Calculated properties

At the LDA level, trigonal Sr2H3I [#164] (uniaxial [1-100] strain of +2%) shows an average volume per atom of 18 Å³ per atom.
According to PBE+U, trigonal Ba3MnGe5O14 [#150] has an average volume per atom of 15 Å³ per atom.
According to rigid-ion Morse (force field), cubic perovskite BaTiO3 (+3% equibiaxial strain in (001)) has an average volume per atom of 13 Å³ per atom. In experiments on unstrained BaTiO3 (Pm-3m), the volume is 12.87 Å³/atom (diffraction).
At the r²SCAN level, orthorhombic ZrTi3O8 [#71] (+2% equibiaxial strain in (001)) shows an average volume per atom of 11 Å³ per atom.
According to PET-OMat-S (machine-learned potential), Ti3Al3C5 [P63/mmc] (+2% biaxial strain in the (0001) plane) has an average volume per atom of 11 Å³ per atom.
According to MACE-MPA-0 (machine-learned potential), rhombohedral SrAl2TiO6 [#155] has an average volume per atom of 10 Å³ per atom.
According to PBE, B4 MgO has an average volume per atom of 12 Å³ per atom. As measured, MgO (Fm-3m) has a volume of 9.44 Å³/atom (diffraction).
According to PET-OMat-S (machine-learned potential), NbTi5C2N2 [C2] (+1% biaxial strain in the (001) plane) has an average volume per atom of 12 Å³ per atom.